Calculated properties

SnHfPb2O6 [P4/mmm, #123] was studied in HSE06, where its calculated band gap equals 3.64 eV.
ordered AlP0.25As0.75 [Amm2, #38] was studied in GW (G₀W₀@PBE), where its calculated band gap equals 1.91 eV.
Within r2SCAN, quartz-type GaPO4 is found to have a calculated band gap of 5.06 eV. Experiment gives it a band gap of 7.1 eV.
Within HSE06@PBE, gamma-GaSe [R3m, #160] is found to have a calculated band gap of 1.40 eV. As measured, it has a band gap of 2.0 eV.
Within PBE, ordered Ga0.5Al0.5N [P3m1, #156] (-2.25% strain applied along the [11-20] axis) is found to have a calculated band gap of 2.97 eV.
Zn2Cd2S3Se [R3m, #160] (+3% strain applied along the [0001] axis) was studied in r2SCAN+D3(BJ), where its calculated band gap equals 0.76 eV.
HfSSe [P3m1, #156] was studied in HSE06, where its calculated band gap equals 1.29 eV.
Within HSE06@PBE, AlGa3In2N6 [Cm, #8] ((100) biaxial strain, ε∥ = +2.4%, ε⊥ = 0) is found to have a calculated band gap of 1.80 eV.
FeCu2SSe2 [P3m1, #156] (+2% strain applied along the [11-20] axis) was studied in HSE06, where its calculated band gap equals 0.00 eV.
SnGeSi4 [Imm2, #44] ((001) biaxial strain, ε∥ = +1.5%, ε⊥ = 0) was studied in PBEsol, where its calculated band gap equals 0.21 eV.
Within SCAN, Si2N2O [Cmc21] (+2.4% biaxial strain in the (010) plane) is found to have a calculated band gap of 5.09 eV.
NbAs2 [Pa-3, #205] was studied in PBEsol, where its calculated band gap equals 0.00 eV. When NbAs2 (C2/m) is measured, the band gap is 0 eV (a metal, no gap).
Within GW (G₀W₀@PBE), Ga2In2SSe3 [P3m1, #156] (P = 2 GPa) is found to have a calculated band gap of 1.37 eV.
cubic SiP2 was studied in PBE+D3, where its calculated band gap equals 0.00 eV. Experiment gives SiP2 (phase not stated) a band gap of 2.0 eV.
ordered Mg0.25Zn0.75O [P3m1, #156] was studied in GW (G₀W₀@PBE), where its calculated band gap equals 2.65 eV. Experimentally, Mg0.25Zn0.75O (alloy, P63mc) has a band gap of 3.83 eV (film, optical absorption).
Within PW91, SnPbPF [Amm2, #38] is found to have a calculated band gap of 0.00 eV.
ordered Mg0.5Zn0.5O [P-6m2, #187] (+1.6% strain applied along the [0001] axis) was studied in HSE06@PBE, where its calculated band gap equals 3.05 eV. Experiment gives Mg0.5Zn0.5O (alloy) a band gap of 4.5 eV (film, metastable solid solution).
Al2AsPO8 [I-4, #82] was studied in PBE, where its calculated band gap equals 4.76 eV.
Within PBEsol, Cs3RbLi2In2Cl12 [R3m] is found to have a calculated band gap of 3.35 eV.
Within LDA, Ti4CN3 [Cmmm, #65] (+2% (001) biaxial strain) is found to have a calculated band gap of 0.00 eV.
matlockite PbFCl (+1.5% (001) biaxial strain) was studied in HSE06@PBE, where its calculated band gap equals 4.51 eV. In the lab, unstrained PbFCl (P4/nmm) shows a band gap of 5.2 eV (single crystal, reflection spectroscopy).
SnGe3O8 [Immm] was studied in PBE, where its calculated band gap equals 1.28 eV.
Within HSE06, tetradymite-type Sb2SeTe2 [R-3m, #166] (-0.75% (0001) biaxial strain) (remark: doubtful: the step to a band edge, which was taken from another method's bands, may not hold here) is found to have a calculated band gap of 0.00 eV. Experimentally, unstrained Sb2SeTe2 (R-3m) has a band gap of 0.34 eV (296 K, optical transmission).
Within PBE, TiHfSrBaO6 [Pmmm, #47] (-2% (100) biaxial strain) is found to have a calculated band gap of 2.44 eV.